Computed values

Formula & Space group & Method & Remark & Result & expt. \\
\hline
cubic perovskite YbCsF$_3$ & - & the free ion's multiplets & - & free-ion μ$_{eff}$ of the f ion at 300 K 0.00 μ_B & - \\
rock salt CsCl & - & r2SCAN+rVV10 & - & mass per unit volume 3.37 g cm⁻³; cohesive energy of the solid 3.35 eV per atom & density = 3.23 g/cm³ (halite type, high-temperature phase); CsCl (Pm-3m): cohesive energy = 3.36 eV per atom (heats of formation) \\
KLiPbCl$_6$ (potassium lithium lead chloride) & R3 & r2SCAN+rVV10 & - & mass per unit volume 3.17 g cm⁻³; formation energy ΔE$_{cp}$ relative to the most competing phases 85 meV/atom; cohesive energy of the solid 2.96 eV per atom & - \\
RbAu$_2$Br$_7$ (rubidium gold bromide) & C2 & r2SCAN+rVV10 & - & E$_{form}$ -0.5 eV per atom & - \\
FeO$_2$H & Pmn2$_1$ & r2SCAN+U & - & atomic volume 8 Å^3/atom & FeO2H (Cmc21): volume = 9.32 Å³/atom (diffraction) \\
Cd(NH2)I & Pmm2 & optB86b-vdW & - & atomic volume 18 Å^3/atom & - \\
RhTeCl & Pmmn & r2SCAN+D4 & - & E$_{form}$ -0.6 eV per atom & - \\
NaAuF$_6$ (sodium gold fluoride) & R$\bar{3}$ & hybrid DFT (HSE06) & - & computed direct gap E$_g$^dir 4.54 eV & - \\
tetragonal Mn$_2$MgO$_4$ & - & r2SCAN+U & - & computed direct gap E$_g$^dir 1.75 eV & - \\
KCoPdF6 & P1 & r2SCAN+U & - & magnetic moment 0.0 μB per atom & - \\
Li$_4$MnCu$_4$P (lithium manganese copper phosphide) & P4/n & DFT (r2SCAN) & - & E$_{form}$ -0.1 eV per atom & - \\
CsLiFeS2 & C2/m & DFT (r2SCAN) & - & E$_{form}$ -1.2 eV per atom & - \\
Tc$_2$RbO$_3$F$_3$ & Fdd2 & r2SCAN+rVV10 & - & maximum local magnetic moment 1.23 μ_B; saturation magnetization 0.00 T; energy gain of the FM state over the most stable alternative spin configuration -282 meV per magnetic atom & - \\
SrCo$_2$OsO$_6$ (strontium cobalt osmium oxide) & P$\bar{3}$1c & r2SCAN+U & - & E$_{form}$ -1.6 eV per atom & - \\
AlSr$_2$SbO$_6$ & I4/mmm & DFT (r2SCAN) & - & E$_{form}$ -2.8 eV per atom & - \\
Pb$_2$ZrVO$_6$ (lead zirconium vanadium oxide) & I4mm & r2SCAN+U & - & energy gain of the FM state over the most stable alternative spin configuration -6 meV per magnetic atom & - \\
Ba$_2$YInS$_5$ (barium yttrium indium sulfide) & Cmc2$_1$ & DFT-PBE & - & mass per unit volume 4.30 g cm⁻³; cohesive energy of the solid 4.59 eV per atom & - \\
FeF$_3$ (iron fluoride) & P6$_3$/mmc & r2SCAN+U & - & maximum local magnetic moment 4.06 μ_B; saturation magnetization 0.00 T; energy gain of the FM state over the most stable alternative spin configuration -182 meV per magnetic atom & FeF3 (R-3c): saturation magnetisation = 0.004 T (300 K, weak ferromagnetic moment); FeF3 (pyrochlore, Fd-3m): ordered moment = 3.32 μB (for Fe, neutron diffraction) \\
K$_4$HfS$_4$ (potassium hafnium sulfide) & P$\bar{4}$3m & HSEsol & - & computed band-gap energy 3.5 eV & - \\
monoclinic EuO$_2$H & - & DFT (r2SCAN) & - & atomic volume 12 Å^3/atom & - \\
AgInSn$_2$S$_6$ (silver indium tin sulfide) & I4$_1$/amd & DFT (r2SCAN) & - & mass per unit volume 4.68 g cm⁻³; formation energy ΔE$_{cp}$ relative to the most competing phases 10 meV/atom; cohesive energy of the solid 3.48 eV per atom & - \\
EuTh$_2$As$_2$ (europium thorium arsenide) & Pnma & DFT (r2SCAN) & - & atomic volume 28 Å^3/atom & - \\
Rh$_2$Ga intermetallic & Cmmm & DFT-PBE & - & magnetic moment 0.0 μB per atom & - \\
SrMg2Cu3As3 & P4/nmm & hybrid DFT (HSE06) & - & atomic volume 19 Å^3/atom & - \\
FeF$_4$ (iron fluoride) & I4/mmm & DFT (r2SCAN) & - & magnetic moment 0.0 μB per atom & - \\
KCaAs (potassium calcium arsenide) & P4/nmm & HSEsol & - & computed direct gap E$_g$^dir 2.28 eV; mass per unit volume 2.62 g cm⁻³; formation energy ΔE$_{cp}$ relative to the most competing phases -60 meV/atom & - \\
KSrTiNbO6 & Pmn21 & DFT (r2SCAN) & - & atomic volume 12 Å^3/atom & - \\
CuB2C8N8 & C2/m & r2SCAN+rVV10 & the magnetic order is undecided & maximum local magnetic moment 0.75 μ_B; saturation magnetization 0.04 T; energy gain of the FM state over the most stable alternative spin configuration 0.0 meV per magnetic atom & - \\
RbCuSe$_2$ (rubidium copper selenide) & Cmcm & DFT (r2SCAN) & - & atomic volume 36 Å^3/atom & - \\
double perovskite La$_2$LiSbO$_6$ & - & PET-MAD corrected by r2SCAN & - & average linear CTE (300–1200 K, MD with a DFT-corrected MLIP) 14.0 ppm/K; absolute value of the average linear CTE (300–1200 K) 14.0 ppm/K; highest minus lowest linear CTE along the crystallographic axes (300 to 1200 K, molecular dynamics with a DFT-corrected force field) 8.1 ppm/K & - \\
Heusler SnCoCu$_2$ & - & DFT-PBEsol & - & atomic volume 13 Å^3/atom & - \\
GaAgSeS & I2$_1$2$_1$2$_1$ & DFT-PBE & - & E$_{form}$ -0.5 eV per atom & - \\